According to GGA-PBEsol, hexagonal rhenium diboride (uniaxial [1-100] strain of -1%) has a mean density of states in a window of roughly ±0.2 eV centred on E_F of 0.213 states/eV per atom, an elastic strain energy of 1.850 meV atom⁻¹ and an applied uniaxial stress (σ > 0 for tension) of -6.419 GPa.
According to GGA-PBEsol, Ba3IrMn2O9 (R3m, no. 160) (-1.5% isotropic strain within the (0001) plane) has a max. atomic spin moment m_s of 2.208 Bohr magnetons, an elastic strain energy of 5.044 meV atom⁻¹ and an average in-plane stress (tensile positive) of -4.108 GPa.
According to PBE+U, CdCoO2 (Pbam, no. 55) has a formation energy per atom of -1.10 eV per atom.
At the GGA-PBE level, ilmenite-type ZnSiO3 (R-3) (-1.5% uniaxial strain along [1-100]) shows a calculated band-gap energy of 3.61 eV.
At the GGA-PBEsol level, cobalt(II) selenide (P63/mmc, no. 194) (under an applied pressure of 1.5 GPa) shows an average volume per atom of 13.8 Å3/atom. Measurements on CoSe (P63/mmc) at ambient pressure find a volume of 15.12 Å³/atom (diffraction).
At the SevenNet-l3i5 (machine-learned potential) level, BiFeLaO6Sc (R3, no. 146) (uniaxial [0001] strain of +0.75%) (remark: not the ground state) shows an elastic strain energy of 0.230 meV atom⁻¹ and an applied uniaxial stress (σ > 0 for tension) of 0.736 GPa.
At the PET-MAD-S 1.6 (machine-learned potential) level, Ag2AuCuIn (R3m, no. 160) shows a lowest ω_opt(Γ) (< 0 if imaginary) of 43.31 cm⁻¹.
At the LDA level, Cd2S3Zn (I-4m2, no. 119) (uniaxial [100] strain of +3%) shows a calculated minimum vertical band gap of 0.962 eV.